First-principles data

Within r2SCAN, Y2CoNiB2N2 in #115 is found to have a unit-cell parameter a of 3.469 Å and a c of 7.473 Å.
A (001) surface slab of TlCO2H (about 9 Å thick, with S for the outermost O) was studied in MS0, where its electron affinity χ equals 3.55 eV.
Within r2SCAN, a (110) surface slab of Nb5Pd4As4 (about 7 Å thick) is found to have a density of states within about 0.2 eV of the Fermi energy of 0.424 states/eV per atom.
Within r2SCAN, a (100) surface slab of BaFeSi3 (about 8 Å thick (on the ordered crystal's own axes)) (remark: doubtful) is found to have a work function of 3.09 eV.
Within r²SCAN+rVV10, N substituting for O in Cs4RhO4 in I4/m (1 in 16) (remark: not the ground state) is found to have a calculated largest energy gap near the Fermi level of 0.473 eV and a calculated electronic gap between occupied and empty levels of 0.473 eV.
Within HSE06+D3, a sheet of RhClI2 in C2/m (1 layer) (remark: doubtful) is found to have an electron effective mass of 1.73 m0.
A neutral vacancy on the Ba sublattice (V_Ba) in Ba2Pd4GaSb3 in #115 (30-atom cell, from the pure elements) was studied in PET-MAD-S 1.6 (machine-learned potential), where its formation enthalpy equals 3.89 eV.
Within r2SCAN, the (100) KMnSb surface in #129 (9.1 Å film) (remark: not the ground state) is found to have a density of states within about 0.2 eV of the Fermi energy of 0.511 states/eV per atom, an electron spin polarization in an energy window around E_F of -31.58 % and a largest local spin magnetic moment μ_spin of 4.146 μ_B.
Within PBEsol, the (100) surface of In8Al in I4/mmm (20.3 Å film) is found to have a work function of 3.95 eV.
Within r2SCAN, a N-for-O substitution (N_O) (next to 2 Hf and 1 Nb) in HfNbO4 in #113 (1 in 16) is found to have a density of states within about 0.4 eV of the Fermi energy of 0.488 states/eV per atom.
the (100) TiAl3N4 surface in #139 (10.3 Å film) was studied in r2SCAN, where its mean nearest-neighbour distance equals 2.005 Å, its slab thickness d between the centres of the outermost atoms equals 8.385 Å and its shortest interatomic distance equals 1.974 Å.
Sn substituting for Al in a sheet of AlCl3 (1 in 8) was studied in PBEsol, where its net spin magnetic moment per cell equals 1 μ_B and its largest local spin magnetic moment μ_spin equals 0.281 μ_B.
Within r²SCAN+D3(BJ), CdI2 in R-3m is found to have a volume per atom of 36.2 Å³ per atom. Experimentally, CdI2 (R-3m) has a volume of 35.47 Å³/atom (diffraction).
Within HSE06, a P-for-N substitution (P_N) (site 4 of 4) in Nb5WC2N4 in #156 (1 in 16) is found to have a substitution energy E_sub of 2.92 eV.
Within r²SCAN+SOC, Ca2ScPd3As4 in P-4m2 is found to have a density of states within about 0.4 eV of the Fermi energy of 0.365 states/eV per atom.
Within HSE12s, Pt substituting for Au (5-fold site) in La2PdAu3Ge4 in P4mm (1 in 12) is found to have a density of states within about 0.4 eV of the Fermi energy of 0.325 states/eV per atom.
Within r2SCAN, Nb3VB4 in #7 is found to have a formation energy from the elements of -0.80 eV/atom.
Within HSE06, the (11-20) KNaPH surface in #156 (12.4 Å film) is found to have an electron affinity χ of 1.46 eV.
Within HISS, the (100) surface of CaRuSn in P4/nmm (9.0 Å film) is found to have a density of states within about 0.2 eV of the Fermi energy of 0.271 states/eV per atom.
Within MACE-MPA-0 (machine-learned potential), Zr2Ti2N3 in #12 (remark: without LO-TO splitting) is found to have a top zone-centre optical mode of 512 cm⁻¹.
Within PBEsol, the (11-20) PtPdNi2 surface in #166 (6.6 Å film) is found to have a surface energy γ of 2.15 J/m².
An atomically thin sheet of ZrOTe in #129 (2 layers) was studied in r²SCAN+rVV10, where its cleavage energy equals 0.37 J/m².
An atomically thin sheet of NbCoTe2 in #156 (3 layers) was studied in rVV10, where its calculated bandgap equals 0.00 eV.
Within r2SCAN, a neutral Au-on-Ca antisite defect (Au_Ca) in Ca2AuGa in #123 (32-atom cell) is found to have an average outward breathing displacement of the defect's nearest neighbours of -0.099 Å and a displacement d_max of the most displaced host atom of 0.584 Å.